Calculated properties

[GGA-PBEsol] Sc5SiTe4 [R-3m]: magnetization M = 0.00 Bohr magnetons per atom
[PET-MAD, on structures that it relaxed and DFT didn't] Cu3Au-type MnPt3, (111)-oriented surface (remark: on (111), C next to Mn, H to Mn and Pt): MLIP activation barrier Ea for CH4 dissociation from the gas phase at MLIP-optimized geometries = 0.256 eV, ΔE‡(CH4* dissociation, MLIP//MLIP) = 0.50 eV, energy of the CH4 dissociation transition state, optimised and evaluated with a machine-learned interatomic potential = 0.26 eV
[r2SCAN+U] ZnMnSnO4 [P4122], (110) surface: specific surface energy = 1.15 J m-2
[r²SCAN] cubic PdCd4 [Im-3m]: computed E_gap = 0.00 eV
[r²SCAN] cubic WRu2Be [Fm-3m], (210)-oriented surface: specific surface energy = 3.43 J m-2
[r²SCAN] normal spinel zinc orthostannate: B0 = 174 GPa [measured: bulk modulus = 150 GPa (inverse cubic spinel, 300 K, high-pressure synchrotron powder XRD)]
[r2SCAN+rVV10] tetragonal Cu4TiS4 [I-42m]: magnetization M = 0.00 Bohr magnetons per atom
[r2SCAN+rVV10] monoclinic AgSi2P3 [Cc]: shear modulus = 48 GPa, Young's modulus E = 123 GPa
[HSE06] monoclinic La2NpO6 [C2/m]: computed direct band gap = 2.52 eV, theoretical density = 7.92 g/cc, energy relative to competing phases = 56 meV/atom
[HSE06] LaSm3O6 [Cm] (remark: 4f levels left out): computed E_gap = 5.17 eV
[r²SCAN] orthorhombic Zn2GeO4 (zinc germanate) [Pnma]: theoretical density = 4.84 g/cc, energy relative to competing phases = 35 meV/atom, cohesive energy of the solid = 4.32 eV atom⁻¹ [measured: Zn2GeO4 (R-3): density = 4.823 g/cm³]
[HSE06] rhombohedral ScAl(BO3)2 [R-3]: computed E_gap = 6.48 eV
[HSE06] monoclinic BaMg3GeN4 [Cm]: magnetization M = 0.00 Bohr magnetons per atom
[r²SCAN] monoclinic digallium triselenide, (010)-oriented surface: specific surface energy = 0.38 J m-2
[an optimally tuned hybrid with spin-orbit coupling] SrCaSi [Pnma]: computed E_gap = 0.81 eV
[r²SCAN] TlBSe3 [Cc], (100) surface: specific surface energy = 0.15 J m-2